Calculated properties

Within PBE, monoclinic TiSiO4 in C2 (+1.5% biaxial strain in (100), no Poisson relaxation) is found to have an electron effective mass of 2.28 m₀. Within PBE, triclinic In2AlGaSe6 in P1 is found to have an electron effective mass of 0.15 m₀. When SrTiO3 (Pm-3m) is measured, the electron mass is 1.5 mₑ (a cyclotron mass, at a low temperature, by quantum oscillations, on electron-doped single crystals). SrTiO3 in Imma (-1.6% biaxial strain in the (001) plane) was studied in PBE, where its electron effective mass equals 0.63 m₀. Experimentally, Si3N4 (amorphous) has an electron mass of 0.5 m_e (film, approximate value). Within GFN1-xTB (tight binding), beta-Si3N4 (external pressure of 10 GPa) is found to have an electron effective mass of 1.24 m₀. Within mBJ, LaNbO4 in Cmmm is found to have an electron effective mass of 1.12 m₀. Within PBEsol, cubic Sr2HfPbO6 in Fm-3m is found to have an electron effective mass of 0.32 m₀. orthorhombic SnPbZrTiO6 in Imm2 (biaxial ε∥ = +2.4%, (001) plane) was studied in optB88-vdW (remark: doubtful), where its electron effective mass equals 0.98 m₀. monoclinic Sc4Ga3BN8 in Pm (external pressure of 6 GPa) was studied in GLLB-SC, where its electron effective mass equals 0.35 m₀. berlinite-type GaPO4 (+3.6% biaxial strain in (0001), no Poisson relaxation) was studied in LDA, where its electron effective mass equals 0.50 m₀. tetragonal HfZrSiGeO8 in I-4m2 was studied in r²SCAN, where its electron effective mass equals 1.67 m₀. trigonal Li2PbMgP2O8 in P-3 (constrained to the Li2BaMgP2O8 lattice) was studied in revPBE+D3(BJ) (remark: doubtful), where its electron effective mass equals 0.76 m₀. rhombohedral ordered AlP0.5Sb0.5 in R3m (uniaxial [0001] strain of -2%) was studied in GLLB-SC (remark: doubtful), where its electron effective mass equals 0.20 m₀. trigonal Mg2SiO4 in P-3m1 (uniaxial [0001] strain of +2%) was studied in r²SCAN, where its electron effective mass equals 0.42 m₀. orthorhombic Pb2SnTiO6 in Pmm2 was studied in PBEsol, where its electron effective mass equals 0.65 m₀. orthorhombic ordered WS1.5Te0.5 in Pmc21 (uniaxial [100] strain of -2.4%) was studied in r²SCAN+rVV10 (remark: doubtful), where its electron effective mass equals 0.47 m₀. cubic CaCo2S4 in Fd-3m was studied in PBEsol+U, where its electron effective mass equals 0.58 m₀. rhombohedral InGaAl2Se6 in R3 was studied in PBE (remark: doubtful: the gap is so narrow that the bands may be inverted), where its electron effective mass equals 0.05 m₀. Within PBE, monoclinic YLuF6 in P2/m is found to have an electron effective mass of 0.54 m₀. Within PBEsol, tetragonal Ga2BiSe4 in P4/nnc is found to have an electron effective mass of 0.28 m₀. rhombohedral LaYAl2O6 in R32 was studied in LDA, where its electron effective mass equals 1.21 m₀. monoclinic GeSi2N4 in Pm was studied in GFN1-xTB (tight binding) (remark: doubtful), where its electron effective mass equals 1.32 m₀. An isolated sheet of BiSb3S3Te3 (isotropic in-plane strain of +3%) was studied in PBE, where its electron effective mass equals 0.13 m₀. Within PBE, CdZn5O6 in P3m1 (+0.5% biaxial strain in the (0001) plane) (remark: doubtful: the gap is so narrow that the bands may be inverted) is found to have an electron effective mass of 0.08 m₀. Within rev-vdW-DF2, monoclinic Mg2SnGeO4 in Cm (uniaxial [100] strain of -2%) (remark: doubtful: the result may have an error that comes from the set-up or the analysis) is found to have an electron effective mass of 3.61 m₀.